First-principles data

At the rVV10 level, a neutral Hf vacancy defect (VHf) (site 2 of 2) in TiHf3Se8 in P-3m1 (36 atoms per supercell) shows a DOS within ~0.4 eV of E_F of 0.410 states/eV per atom.
At the DFT (PBEsol) level, Sn3Pd12Ta in P4/mmm shows a DOS within ~0.4 eV of E_F of 0.290 states/eV per atom.
When undoped Bi2OS2 (tetragonal layered, CeOBiS2 type, P4/nmm) is measured, the band gap is 0.99 eV (powder, diffuse reflectance). According to r2SCAN+SOC, a neutral S vacancy defect (VS) (3-fold site) in Bi2OS2 in Cmc2_1 (30 atoms per supercell) has a calculated widest gap in the density of states around E_F of 0.682 eV and a calculated energy gap between occupied and unoccupied states of 0.682 eV.
According to MACE-MPA-0 (machine-learned potential), Fe2BiLaO6 in R32 has a highest Γ-point phonon frequency of the simulation cell of 478.7 cm-1.